DFT results

beta-AgGaO2, Zn(Ga) center, sublattice concentration 1/8
functional: DD-r²SCANH
computed largest energy gap near the Fermi level: 1.297 eV
computed HOMO-LUMO energy gap ΔE_HL: 0.612 eV
total magnetic moment per cell: 1 Bohr magnetons
maximum atom-resolved spin moment: 0.311 Bohr magnetons
observed: undoped AgGaO2 (β, cristobalite structure, Pna21): band gap = 2.18 eV

Ba2WO5 (Pnma, No. 62), Rb(Ba) center (site 1 of 2), sublattice concentration 1/8
functional: MS0
computed largest energy gap near the Fermi level: 2.905 eV
computed HOMO-LUMO energy gap ΔE_HL: 0.000 eV
observed: undoped Ba2WO5 (Pnma): band gap = 3.9 eV (powder, UV-vis diffuse reflectance)

TlCdZrF7 (Cmcm, No. 63), In(Cd) center, sublattice concentration 1/4
functional: DD-RSH-CAM
computed largest energy gap near the Fermi level: 3.913 eV
computed HOMO-LUMO energy gap ΔE_HL: 3.480 eV
total magnetic moment per cell: 1 Bohr magnetons
maximum atom-resolved spin moment: 0.620 Bohr magnetons

CuAlSTe (Cc, No. 9)
functional: r²SCANh
computed largest energy gap near the Fermi level: 2.508 eV
computed HOMO-LUMO energy gap ΔE_HL: 2.508 eV

LiBaPO4 (Cc), N substituting for O (site 2 of 4), 1 in 24
functional: r²SCAN+D3(BJ)
computed largest energy gap near the Fermi level: 3.301 eV
computed HOMO-LUMO energy gap ΔE_HL: 1.354 eV

MgSn4ZnO6, neutral Zn-on-Sn antisite (site 2 of 4) in a sheet, 36-atom cell
functional: hybrid DFT (HSE06)
computed largest energy gap near the Fermi level: 3.187 eV
computed HOMO-LUMO energy gap ΔE_HL: 3.187 eV

MgZn6O7 (R3, No. 146), H(i) (q = 0) center, simulation box of 28 atoms
functional: hybrid DFT (HSE06)
computed largest energy gap near the Fermi level: 2.464 eV
computed HOMO-LUMO energy gap ΔE_HL: 0.000 eV

HgAl2SeTe3 (P1, No. 1), Sb(Se) center, sublattice concentration 1/5
functional: DFT (r2SCAN)
computed largest energy gap near the Fermi level: 0.630 eV
computed HOMO-LUMO energy gap ΔE_HL: 0.630 eV